HSE06 run on C₁₂H₁₀N₄ in P2₁/c finished: computed minimum direct band gap = 3.52 eV, computed band gap in the presence of spin-orbit coupling = 3.41 eV
HSE06 run on Y₂(SO₄)₃ (yttrium sulphate) in Pbcn finished: computed minimum direct band gap = 7.74 eV, computed band gap in the presence of spin-orbit coupling = 7.74 eV
HSE06 run on thallium chromium plutonium sulfide (Tl₂CrPuS₄) in P2/m finished: computed minimum direct band gap = 0.60 eV
r2SCAN run on FrZnF4 in I4/mcm finished: computed minimum direct band gap = 0.70 eV, computed band gap in the presence of spin-orbit coupling = 0.66 eV
HSE06 run on rubidium cerium protactinium telluride (Rb₃Ce₃PaTe₈) in R-3m finished: computed minimum direct band gap = 2.17 eV
r2SCAN run on LaMoN3 in Ama2 finished: computed minimum direct band gap = 1.27 eV
HSE06 run on potassium yttrium zirconium sulfide (K₂Y₂ZrS₆) in C2/m finished: computed minimum direct band gap = 3.18 eV, computed band gap in the presence of spin-orbit coupling = 2.80 eV
HSE06 run on potassium thulium tin chloride (KTmSnCl₆) in P312 (remark: 4f levels left out) finished: computed minimum direct band gap = 4.79 eV, computed band gap in the presence of spin-orbit coupling = 4.62 eV, computed direct band gap with SOC = 4.62 eV
r²SCAN+rVV10 run on potassium lanthanum samarium sulfide (K₃LaSm₂S₆) in C2/m (remark: 4f levels left out) finished: computed minimum direct band gap = 2.95 eV
HSE06 run on Ba₄GdSbO₈ in Cmmm finished: computed minimum direct band gap = 4.70 eV, computed band gap in the presence of spin-orbit coupling = 4.47 eV
HSE06 run on manganese platinum oxide (MnPtO₄) in P2₁/c finished: computed minimum direct band gap = 1.78 eV, computed band gap in the presence of spin-orbit coupling = 1.41 eV
HSE06 run on lithium yttrium actinium sulfide (Li₃Y₂AcS₆) in C2/m finished: computed minimum direct band gap = 3.54 eV, computed band gap in the presence of spin-orbit coupling = 3.06 eV, computed direct band gap with SOC = 3.54 eV
HSE06 run on Nd2NCl2F in Ibam (remark: 4f levels left out) finished: computed minimum direct band gap = 3.76 eV
HSE06 run on aluminum titanium tantalum oxide (AlTiTaO₆) in P-31c finished: computed minimum direct band gap = 4.26 eV, computed band gap in the presence of spin-orbit coupling = 3.98 eV, computed direct band gap with SOC = 4.25 eV
HSE06 run on B1 potassium iodide finished: computed minimum direct band gap = 5.03 eV, computed band gap in the presence of spin-orbit coupling = 4.69 eV, computed direct band gap with SOC = 4.69 eV [measured: band gap 6.3 eV (rocksalt, 80 K, direct, Γ15(3/2)-Γ1 interband threshold, optical absorption), band gap 6.2 eV (rocksalt)]
HSE06 run on sodium thallium manganese iodide (NaTlMnI₆) in P312 finished: computed minimum direct band gap = 0.23 eV
HSE06 run on C₁₁H₁₂N₂O₉ in P-1 finished: computed minimum direct band gap = 3.35 eV, computed band gap in the presence of spin-orbit coupling = 3.35 eV
r²SCAN+rVV10 run on Cs3Ca2PaSe6 in C2/m finished: computed minimum direct band gap = 2.04 eV, computed band gap in the presence of spin-orbit coupling = 1.89 eV
HSE06 run on La₂SiO₄Te in Pbcm finished: computed minimum direct band gap = 3.12 eV, computed band gap in the presence of spin-orbit coupling = 3.04 eV, computed direct band gap with SOC = 3.04 eV
r2SCAN run on BaNb₃O₇N in Cm finished: computed minimum direct band gap = 1.94 eV
HSE06 run on gallium chromium fluoride (GaCrF₆) in R-3 finished: computed minimum direct band gap = 5.31 eV
GW (G₀W₀@r²SCAN) run on hexagonal magnesium boron nitride finished: computed minimum direct band gap = 3.29 eV, quasiparticle renormalization factor Z at the VBM = 0.76, spectral weight of the quasiparticle peak at the CBM = 0.83
HSE06 run on barium iron oxide (BaFe₄O₇) in P6₃/m finished: computed minimum direct band gap = 3.40 eV
HSE06 run on C₈H₁₄N₂O₅ in Cc finished: computed minimum direct band gap = 5.81 eV, computed band gap in the presence of spin-orbit coupling = 5.80 eV
r2SCAN run on NaPuS2 in R-3m finished: computed minimum direct band gap = 0.74 eV, computed band gap in the presence of spin-orbit coupling = 0.36 eV
r²SCAN+rVV10 run on cesium rubidium cadmium antimonide (Cs₂Rb₂CdSb₂) in R-3m finished: computed minimum direct band gap = 1.13 eV, computed band gap in the presence of spin-orbit coupling = 0.94 eV
HSE06 run on SnBr2 in Pnma finished: computed minimum direct band gap = 3.16 eV, computed band gap in the presence of spin-orbit coupling = 3.06 eV, computed direct band gap with SOC = 3.07 eV [measured: band gap 3.4 eV]
r²SCAN+rVV10 run on Tl2MnSiSe4 in I-42m finished: computed minimum direct band gap = 0.87 eV, computed band gap in the presence of spin-orbit coupling = 0.64 eV
HSE06 run on La₃CuSiS₇ in P6₃ finished: computed minimum direct band gap = 2.82 eV, computed band gap in the presence of spin-orbit coupling = 2.65 eV
HSE06 run on Ba₂Zn₃Sb₂O₂ in I4/mmm finished: computed minimum direct band gap = 0.37 eV, computed band gap in the presence of spin-orbit coupling = 0.05 eV, computed direct band gap with SOC = 0.12 eV
HSE06 run on SrAl₂S₄ (strontium thioaluminate) in I422 finished: computed minimum direct band gap = 5.01 eV, computed band gap in the presence of spin-orbit coupling = 4.95 eV
HSE06 run on barium calcium gallium arsenide (Ba₂CaGa₂As₄) in C2/m finished: computed minimum direct band gap = 0.60 eV, computed band gap in the presence of spin-orbit coupling = 0.51 eV, computed direct band gap with SOC = 0.60 eV